DFT results

With PBEsol, we obtain for Mg1 O2 Zn1 in Cm, No. 8 a Voigt–Reuss–Hill shear modulus of 42.77 GPa and an E_VRH of 115.8 GPa. With PBE, we obtain for Ge5 S1 Se1 Te3 in Cm, No. 8 an electron band mass of 0.19 m0. With PBEsol+D3, we obtain for Mg1 O3 Zn2 in P3m1, No. 156 (remark: doubtful: it includes the strain energy of another functional's geometry) an enthalpy of formation of -1.9 eV atom⁻¹. With AM05, we obtain for O3-NaScO2 in R-3m a directional harmonic mean hole mass ⟨1/mh*⟩⁻¹ of 0.971 m0. With revTPSS, we obtain for Se1 Te1 Zn2 in Pmmm, No. 47 (remark: doubtful) an average DOS within approximately ±0.4 eV of the Fermi level of 0.311 states/eV per atom. Calculations on C1 Ge1 Si6 in Pm, No. 6 with MACE-MPA-0 (machine-learned potential) yield an enthalpy of formation of 0.2 eV atom⁻¹. Calculations on CsYCdSe3 in Cmcm (+2% biaxial strain in the (010) plane) with PET-OMAD-S (machine-learned potential) yield a strain energy per atom of 5.081 meV/atom and a mean in-plane stress σ∥ (positive = tensile) of 1.295 GPa. Calculations on Pd2Ge in P63/mmc with PBE yield an enthalpy of formation of -0.4 eV atom⁻¹. Calculations on Ag2CuSn in P-6m2 (on the lattice of Pd2CuSn) with r2SCAN (remark: doubtful) yield an average vF of 10.37 10⁵ m/s. With PBEsol, we obtain for In1 O3 Sc1 in R3c, No. 161 an elastic tensor component C13 of 118.6 GPa, an elastic tensor component C33 of 229.9 GPa, an elastic tensor component C44 of 71.24 GPa, a Poisson's ratio (Voigt–Reuss–Hill average) of 0.322, a longitudinal sound velocity vl (polycrystalline) of 6.889 km/s and a transverse acoustic velocity vT in polycrystalline form of 3.527 km/s. With PBE, we obtain for Co1 Pr1 Rh1 Tl4 in Pnma, No. 62 a unit cell dimension a of 19.10 Å, a b-axis length of 4.537 Å and a lattice parameter c of 7.345 Å. In experiments on unstrained HfSiO4 (amorphous), the band gap is 6.0 eV. With PBE0, we obtain for HfSiO4 in C2 (on the lattice of GeSiO4) a calculated band gap of 7.0 eV. Calculations on Cu6FeGeS8 in F-43m (at 20 GPa) with PBEsol (remark: doubtful) yield a largest on-site spin moment of 0.461 μ_B. Calculations on BeZnSe2 in P3m1 (+4.5% shear strain between [0001] and [11-20]) with PBE (remark: without LO-TO splitting) yield a highest-frequency Γ mode without LO–TO splitting of 492 cm-1. Calculations on MgPbN2 in P3m1 (at 12 GPa) with SevenNet-0+D3(BJ) (machine-learned potential) (remark: without LO-TO splitting) yield a highest-frequency Γ mode without LO–TO splitting of 619 cm-1. Measurements on S3 Ta1 Tl1 (Pnma) find a band gap of 0.78 eV (chain structure of edge-sharing double octahedra, powder, optical measurement). With HSE06@PBE, we obtain for S3 Ta1 Tl1 in Pnma, No. 62 a calculated band gap of 1.3 eV.